When Cd3ZnAl8Te16 in P-4 is calculated with r²SCAN+rVV10, the computed bandgap energy is 2.12 eV. We ran r²SCAN+rVV10 on PbNb6S8 in P-3 and found that its computed bandgap energy is 0.00 eV. We ran HSE06 hybrid DFT on SrSiF6 in R-3m and found that its computed bandgap energy is 10.07 eV. We ran r2SCAN meta-GGA on Rh2BeSi in Fm-3m and found that its computed bandgap energy is 0.00 eV. We ran HSE06 hybrid DFT on RbNaSiF6 in F-43m and found that its computed bandgap energy is 9.07 eV. When Rb2RhInH6 in Fm-3m is calculated with HSE06 hybrid DFT, the computed bandgap energy is 1.65 eV. When HgInSbTe in Pmm2 is calculated with r²SCAN+rVV10, the computed bandgap energy is 0.00 eV. When KAg2PS4 in I-42m is calculated with DD-r²SCANH with spin-orbit coupling, the computed bandgap energy is 2.75 eV. Measurements on it find a band gap of 2.92 eV (powder, optical absorption edge). When Li5Al3Si2P2 in P42/nmc is calculated with HSE06 hybrid DFT, the computed bandgap energy is 0.95 eV. When Li2UO4 in Pbam is calculated with HSE06 hybrid DFT, the computed bandgap energy is 4.07 eV. We ran HSE06 hybrid DFT on Na2LiSbSe3 in Pna21 and found that its computed bandgap energy is 2.88 eV. We ran DD-r²SCANH with spin-orbit coupling on LaPSeS3 in Pnnm and found that its computed bandgap energy is 2.91 eV. We ran r²SCAN+rVV10 on Al2O3 in P-3m1 and found that its computed bandgap energy is 5.53 eV. Experiment gives Al2O3 (phase not stated) a band gap of 9.0 eV (bulk). When BaNbO2N in Pma2 is calculated with HSE06 hybrid DFT, the computed bandgap energy is 1.13 eV. Experiment gives BaNbO2N (Pm-3m) a band gap of 2.0 eV (powder, diffuse reflectance). We ran r2SCAN meta-GGA on MgHfZr in P-3m1 and found that its computed bandgap energy is 0.00 eV. When BiCrO3 in R3c is calculated with r2SCAN meta-GGA, the computed bandgap energy is 2.28 eV. In experiments on BiCrO3 (monoclinic distorted perovskite, C2/c), the band gap is 1.4 eV (powder, soft X-ray emission and absorption). When InGeSbO6 in P312 is calculated with HSE06 hybrid DFT, the computed bandgap energy is 3.63 eV. When BaTaO2N in Pmc21 is calculated with HSE06 hybrid DFT, the computed bandgap energy is 2.63 eV. In the lab, BaTaO2N (cubic perovskite, Pm-3m) shows a band gap of 1.8 eV (powder, diffuse reflectance). When RbGeS2 in C2/m is calculated with HSE06 hybrid DFT, the computed bandgap energy is 2.69 eV. We ran GGA-PBE on Sr3Mg2Cu2P4 in P-3m1 and found that its computed bandgap energy is 0.31 eV. When BiZn2VO6 in P-1 is calculated with HSE06 hybrid DFT, the computed bandgap energy is 4.05 eV. Measurements on BiZn2VO6 (P-1) find a band gap of 2.4 eV (powder, diffuse reflectance). When Mg2GePCl5 in P3m1 is calculated with HSE06 hybrid DFT, the computed bandgap energy is 2.83 eV. When LiTh2N3 in Immm is calculated with HSE06 hybrid DFT, the computed bandgap energy is 0.18 eV. When RbNa2B3O6 in Cc is calculated with r2SCAN meta-GGA, the computed bandgap energy is 4.70 eV.